Simulation summary

1. ordered ZrTaSi<sub>0.5</sub>Ge<sub>0.5</sub> in Imma, ε<sub>biax</sub> = +1% in the (001) plane: r²SCAN D(E) averaged from about 0.4 eV below to about 0.4 eV above E<sub>F</sub> 0.409 states/eV per atom, strain energy 4.168 meV per atom, direction-averaged in-plane stress σ<sub>ip</sub> (positive for tension) 3.525 GPa
2. MoSi2-type Ti2Pd in I4/mmm: EAM (force field) volume per atom 17 Å³/atom [observed: volume 16.00 Å³/atom (diffraction)]
3. VMgLiO<sub>4</sub> in Cmcm: Hartree-Fock calculated lowest direct band-gap energy E<sub>dir</sub> 14.17 eV [observed: band gap 3.43 eV (powder, UV-Vis diffuse reflectance)]
4. AuNb<sub>3</sub>N in Pm-3m: LDA volume per atom 15 Å³/atom
5. Cu<sub>4</sub>Zr<sub>3</sub>Si<sub>2</sub> in P-62m, keeping the Zr<sub>3</sub>Cu<sub>4</sub>Ge<sub>2</sub> lattice: GGA-PBEsol D(E) averaged from about 0.2 eV below to about 0.2 eV above E<sub>F</sub> 0.389 states/eV per atom
6. Cu<sub>2</sub>HfSc in I4/mmm: GGA-PBEsol D(E) averaged from about 0.2 eV below to about 0.2 eV above E<sub>F</sub> 1.155 states/eV per atom, average Fermi velocity 2.693 10⁵ m/s, G<sub>Hill</sub> 39.45 GPa, Young's modulus (Voigt–Reuss–Hill average) 106.7 GPa, free-carrier plasma energy averaged over all directions 4.368 eV, bulk resistivity × MFP, directional mean 9.412 10⁻¹⁶ Ω m²
7. SnPtO4 in I41md: DSH calculated band-gap energy 3.5 eV
8. InBa<sub>2</sub>O<sub>3</sub>F in P4/nmm, ε<sub>biax</sub> = +1% in the (001) plane: r²SCAN (remark: without LO-TO splitting) highest-frequency Γ mode without LO–TO splitting 567 cm^-1
9. LaFe2In2B in P4/mmm: r²SCAN volume per atom 17 Å³/atom
10. iodine monobromide in P2<sub>1</sub>/c, at 3 GPa: HSE06+D3(BJ) (remark: without LO-TO splitting) highest-frequency Γ mode without LO–TO splitting 251 cm^-1
11. Zn<sub>3</sub>Be<sub>2</sub>SSe<sub>4</sub> in R3m: r²SCAN calculated lowest direct band-gap energy E<sub>dir</sub> 2.519 eV
12. Li<sub>2</sub>KSbS<sub>4</sub> in I-42m, sheared by +4.5% between the [110] and [001] axes: GGA-PBEsol ε<sub>s</sub> 8